[the study of a defect (r2SCAN, against HSE06's band edges)] calcium ferrite-type CaAl2O4, Ag_i defect: ΔEf of the defect at midgap under optimal growth conditions for its formation = 8.78 eV, interstitial incorporation energy of silver from its elemental phase, with the Fermi level at the centre of the band gap = 8.78 eV
[DFT (r2SCAN)] La5NSe4 [No. 87]: ρ = 6.43 g cm⁻³, energy above the convex hull of competing phases = 63 meV per atom, cohesive energy = 5.50 eV/atom, DOS(EF) = 0.51 per eV per atom
[r2SCAN+rVV10] Sr5N3 [C2/m]: B0 = 37 GPa
[DFT (r2SCAN)] In17RuMo2SbO36 [No. 1]: B0 = 175 GPa
[r2SCAN+U] LiCa6Co(SeO3)8 [No. 82], gap: HSE06, wavelength: 589, thickness: 500: calculated Kane parameter Ep for the transition across the lowest direct bandgap = 0.01 eV
[hybrid DFT (HSE06)] diopside (CaMgSi2O6) [No. 15]: calculated energy gap = 7.1 eV
[DFT (PBEsol)] NaSr6O6(O2) [P21/m]: ρ = 4.66 g cm⁻³, energy above the convex hull of competing phases = 26 meV per atom, DOS(EF) = 0.12 per eV per atom
[hybrid DFT (HSE06)] Ba4Sr4Ca4H5F19 [C2]: calculated direct band gap = 5.96 eV, bandgap calculated with spin–orbit coupling (SOC) = 5.95 eV, ρ = 4.40 g cm⁻³, energy above the convex hull of competing phases = 83 meV per atom
[DFT (r2SCAN)] CrNb4S4 [No. 87], (310) surface: surface energy σ = 1.0 J/m2
[DFT (r2SCAN)] CrHf2N4 [No. 55]: ρ = 10.32 g cm⁻³, energy above the convex hull of competing phases = 155 meV per atom, cohesive energy = 6.39 eV/atom, DOS(EF) = 0.25 per eV per atom
[DFT (r2SCAN)] Ru3Pt [No. 187]: B0 = 315 GPa
[DFT (r2SCAN)] YAgBr4 [Cmmm], (100) surface: surface energy σ = 0.1 J/m2
[the study of doping limits (r2SCAN, against HSE06's band edges)] ordered TaIrGe0.5Si0.5 [No. 115]: p-type pinning level E_pin − E_VBM = -0.15 eV, E_CBM − E_pin for n-type doping = -0.50 eV
[DFT (r2SCAN)] HfMo7 [Im-3m], (110) surface: surface energy σ = 2.8 J/m2
[DFT (r2SCAN)] NaSc2Mg2B6 [No. 187]: ρ = 2.70 g cm⁻³, energy above the convex hull of competing phases = 33 meV per atom, cohesive energy = 5.03 eV/atom, DOS(EF) = 0.27 per eV per atom
[DFT (r2SCAN)] ZrRhGe [No. 62], (101) surface: surface energy σ = 1.8 J/m2
[r2SCAN+rVV10] In2Se3 [No. 12], spin polarization neglected: enthalpy of formation = -0.6 eV/atom; vs experiment: In2Se3 (phase not stated): formation enthalpy = -326.4 kJ/mol, or -0.6766 eV/atom (298.15 K)
[DFT (r2SCAN)] B2 IrAl [Pm-3m], interstitial H: H–host binding energy for a single guest atom = -1.67 eV, lattice volume expansion due to a single hydrogen interstitial = 4.9 Å^3, change in total magnetization of the cell upon insertion of one H atom = 0.00 Bohr magnetons
[r2SCAN+rVV10] Cs2HfO3 [No. 64]: net magnetization = 0.0 μ_B/atom
[HSE06+D3] Bi2Te2S [No. 166]: calculated energy gap = 0.4 eV; vs experiment: band gap = 0.22 eV (polycrystal, from the Seebeck coefficient against temperature)
[HSE06+D3] Zn4OTe2S [I-4]: net magnetization = 0.0 μ_B/atom
[r2SCAN+rVV10] ordered NaSn0.75Ge0.25P [No. 156], (0001) surface (remark: may be polar): surface energy σ = 0.8 J/m2
[r2SCAN+rVV10] ordered Mg0.5Hg0.5Ge0.5Si0.5As0.5P1.5 [No. 1]: B0 = 76 GPa
[DFT (r2SCAN)] Zr2O [No. 164], spin polarization neglected: ρ = 6.83 g cm⁻³, cohesive energy = 6.65 eV/atom, DOS(EF) = 0.279 per eV per atom